Computed values

Calculations on AlB7N8 in P3m1 (+1% biaxial strain in the (0001) plane) with DFT-HSE06 yield a theoretical minimum direct energy gap of 6.426 eV.
Calculations on ZnHfN2 in P3m1 with DFT-r2SCAN yield a theoretical minimum direct energy gap of 2.934 eV.
With TM, we obtain for Ca$_{3}$AsClBr$_{2}$ in P4/mmm a theoretical minimum direct energy gap of 1.727 eV.
Calculations on Ga$_{6}$InP$_{7}$ in R3m, no. 160 with DFT-HSE06 yield a theoretical minimum direct energy gap of 2.031 eV.
Experimentally, unstrained MgTe (F-43m) has a band gap of 3.5 eV (quoted in the Experimental column of Table 1). Calculations on MgTe in R-3m (-1% uniaxial strain along [11-20]) with MVS yield a theoretical minimum direct energy gap of 3.410 eV.
Calculations on ordered Sn$_{0.625}$Si$_{0.375}$ in Cm, no. 8 with revPBE0 yield a theoretical minimum direct energy gap of 1.049 eV.
Calculations on rhombohedral Rb$_2$KAu$_3$Bi$_2$ in R$\bar{3}$m, rhombohedral (P = 2 GPa) with DFT-r2SCAN yield a theoretical minimum direct energy gap of 1.236 eV.
With DFT-HSE06, we obtain for Ce$_{2}$N$_{2}$Se in P-3m1, no. 164 (-2% isotropic strain within the (0001) plane) a theoretical minimum direct energy gap of 1.974 eV, an E$_{strain}$ of 10.73 meV/atom and a mean biaxial stress (tension positive) of -4.966 GPa.
With r2SCANh, we obtain for ordered Cd$_{0.5}$Mg$_{0.5}$O in P6$_{3}$/mmc, no. 194 a theoretical minimum direct energy gap of 0.537 eV.
With DFT-HSE06, we obtain for BaBiO$_{6}$P in P312, no. 149 (using the BaVBiO$_{6}$ cell parameters) a theoretical minimum direct energy gap of 2.340 eV.
With CAM-B3LYP, we obtain for ordered Ga$_{0.5}$Al$_{0.5}$Sb in R3m, no. 160 (+2.4% isotropic strain within the (0001) plane) a theoretical minimum direct energy gap of 2.620 eV.
With PBE0, we obtain for Na2CdCl2Br2 in I4/mmm a theoretical minimum direct energy gap of 4.679 eV.
With vdW-DF-C09, we obtain for BaAg2GeSSe3 in P1 (+2% uniaxial strain along [100]) a theoretical minimum direct energy gap of 0.776 eV.
With EV93, we obtain for Mg$_{6}$S$_{2}$SeTe$_{3}$ in P1, no. 1 a theoretical minimum direct energy gap of 2.959 eV.
With TASK, we obtain for Al$_{3}$AsSb$_{2}$ in I-4m2, no. 119 (uniaxially strained by -1.5% along [001]) a theoretical minimum direct energy gap of 2.001 eV.
Calculations on BiCl$_{6}$CsCu$_{2}$ in R-3, no. 148 (uniaxially strained by -1% along [0001]) with RS-DDH yield a theoretical minimum direct energy gap of 4.635 eV.
With DFT-HSE06, we obtain for Mo$_{2}$O$_{8}$Zr in Pmn2$_{1}$, no. 31 (+1.6% isotropic strain within the (001) plane) a theoretical minimum direct energy gap of 4.856 eV.
As measured, Bi2GeO5 (orthorhombic, Cmc21) has an optical gap of 3.35 eV (powder, nanostructure, from absorption edge near 370 nm, nanosheet microflowers, UV-vis diffuse reflectance). With rev-vdW-DF2, we obtain for Bi$_{2}$GeO$_{5}$ in Cmc2$_{1}$, no. 36 (+2% isotropic strain within the (001) plane) a theoretical minimum direct energy gap of 2.603 eV.
With DSH, we obtain for O$_{4}$PSc in Cmmm, no. 65 a theoretical minimum direct energy gap of 4.482 eV.
Calculations on LaO$_{10}$Pd$_{4}$Y$_{3}$ in Pm, no. 6 with optB88-vdW yield a theoretical minimum direct energy gap of 1.302 eV.
Calculations on CdMgN$_{2}$Sr in I4mm, no. 107 with DFT-r2SCAN yield a theoretical minimum direct energy gap of 0.286 eV.
Calculations on InSiTe$_{3}$ in P-31m, no. 162 (uniaxial ε_[1-100] = -2.4%, ε$_{⊥}$ = 0) with HSE06+D3 yield a theoretical minimum direct energy gap of 1.264 eV, an E$_{strain}$ of 4.689 meV/atom and a uniaxial tensile stress (negative in compression) of -2.061 GPa.
Experimentally, unstrained LiAlSe2 (Pna21) has a band gap of 3.6 eV (powder, optical band gap). With TASK, we obtain for LiAlSe2 (lithium aluminum selenide) in No. 164 (on the lattice of LiAlS2) a theoretical minimum direct energy gap of 4.271 eV.
With r2SCAN0, we obtain for Sn2TiS3Se3 in P3m1 (remark: doubtful) a theoretical minimum direct energy gap of 1.997 eV.